Calculated properties

Crystal	Symmetry	System	observed	Method	Remark	Result
monoclinic Bi2 Ni3 Sn2	Cm	uniaxially strained by +2% along [100], zero transverse strain	-	SevenNet-0 (machine-learned potential)	-	strain energy per atom 2.489 meV atom⁻¹; tension-positive uniaxial stress 1.918 GPa
HfPt6Si6	P6/mmm	at 10 GPa	-	DFT-LDA	doubtful	density of states within about 0.4 eV of the Fermi energy 0.440 states/eV per atom
rhombohedral Bi1 O6 Ru1 Ti2	R3	-	-	SevenNet-l3i5 (machine-learned potential)	-	Voigt–Reuss–Hill shear modulus 36.55 GPa; polycrystalline Young's modulus (Hill) 101.5 GPa; elastic stiffness coefficient c11 209.2 GPa; elastic stiffness coefficient c12 146.3 GPa; elastic stiffness coefficient c13 123.0 GPa; elastic stiffness coefficient c33 172.6 GPa
rhombohedral Al2 B2 Ba1 O7	R32	biaxially strained by +3% in the (0001) plane	unstrained Al2 B2 Ba1 O7 (R32): optical gap = 6.19 eV	GGA-PBE	-	calculated energy band gap 4.65 eV
monoclinic Co1 Fe1 O2	P2/m	biaxially strained by -0.75% in the (100) plane	-	GGA-PBEsol	-	calculated energy band gap 0.00 eV
rhombohedral ordered ScIn0.5Ga0.5O3	R3	biaxially strained by -2% in the (11-20) plane	-	r2SCAN+D3(BJ)-ATM	-	calculated energy band gap 4.48 eV
Br1 Ge2 P1	-	two-dimensional crystal, -1% equibiaxial in-plane strain	-	DFT-LDA	-	ionisation energy 5.62 eV
Li2MnF6	P-3m1	-	-	HSE03	-	calculated energy band gap 4.62 eV
Na2GeS3	Cmc21	on the lattice of Ag2GeS3	-	DFT-LDA	doubtful	orientationally averaged effective hole mass (harmonic average) 1.735 m0
HfZrN2	P4/mmm	-	-	GGA-PBEsol	without LO-TO splitting	top zone-centre optical mode 526 cm⁻¹
Bi4 S9 Sb2	-	two-dimensional crystal	-	GGA-PBEsol	-	mean nearest-neighbor separation 2.713 Å; thickness between the outermost atoms 6.627 Å; a 3.945 Å; unit-cell parameter b 20.54 Å; d_avg (S site to first-shell neighbours) 2.812 Å
anatase-type ZrO2	I41/amd	+3% biaxial strain in the (001) plane	unstrained ZrO2 (monoclinic, P21/c): smallest direct gap = 5.3 eV (electron energy loss spectroscopy)	GW (G₀W₀@PBE)	-	calculated min. direct gap 5.546 eV